In2AuCoSb2 in R-3m, (11-20) facet, 8.9 Å thick layer
functional: HSE06
calculated band gap: 0.00 eV

RbCuO2 in Cmcm
functional: HSE06
calculated band gap: 3.05 eV

Ru2AlGa3 in C2
functional: HSE03
calculated band gap: 0.43 eV

Sc2Ag3Ga2 in Cmmm, (110) facet, 12.0 Å thick layer
functional: HISS
calculated band gap: 0.00 eV

MgHfO3 in R-3
functional: GW (G₀W₀@r²SCAN)
calculated band gap: 7.40 eV

Cs2MgCl4 in I4/mmm, (001) facet, 8.4 Å thick layer
functional: HSE06
calculated band gap: 5.81 eV

Zn3Sn5O8 in P4mm
functional: RS-DDH
calculated band gap: 2.01 eV

SiP in Pnnm
functional: r²SCAN0
calculated band gap: 2.11 eV
experiment: SiP (Cmc21): band gap 1.71 eV

PdZrSb2, (100) film, about 8 Å thick (on the ordered crystal's own axes), with Bi for the outermost Sb
functional: HSE06
calculated band gap: 0.00 eV

FeCo2Pt3Ni2 in P4mm, (110) facet, 9.4 Å thick layer
functional: PBEsol
calculated band gap: 0.00 eV

Zr8Sn in I4/mmm
functional: HISS
calculated band gap: 0.00 eV

C14 CeOs2 in P63/mmc
functional: HSE12s
calculated band gap: 0.00 eV
experiment: band gap 0 eV (C14 (MgZn2 type), a metal, no gap)

Mg4ZnSn3 in P4/mmm
functional: HSE06
calculated band gap: 0.00 eV

Pb5Se3Te2 in Immm, (010) facet, 9.4 Å thick layer
functional: HISS+SOC
calculated band gap: 0.36 eV

Mg2Zn4Se4STe in Cm
functional: OFR2
calculated band gap: 1.15 eV

Sr2InAuN2 in P4mm
functional: HSE06
calculated band gap: 0.00 eV

Heusler Ni2CuSb
functional: HSE12s+SOC
calculated band gap: 0.00 eV

Cu10Al3ZnGa2 in Amm2
functional: PBEsol
calculated band gap: 0.00 eV

Tl4Cr2F2I3Cl3 in C2
functional: HISS
calculated band gap: 2.32 eV

Nb4W3Mo4, (110) surface slab, film thickness ~9 Å, plane indexed on the ordered lattice, Co replacing the outermost W atoms
functional: r²SCAN
calculated band gap: 0.00 eV

InGaSSe in P3m1, 2D sheet, 4 ML
functional: r²SCAN+D3(BJ)-ATM
calculated band gap: 1.22 eV

Au6CuAl2 in Fmmm, (010) facet, 11.2 Å thick layer
functional: r²SCAN+D3(BJ)-ATM
calculated band gap: 0.00 eV

Rb2Li2ZnCdSe4 in C222
functional: HSE06
calculated band gap: 2.68 eV

CuTiGe in I4/mmm
functional: HSE12
calculated band gap: 0.00 eV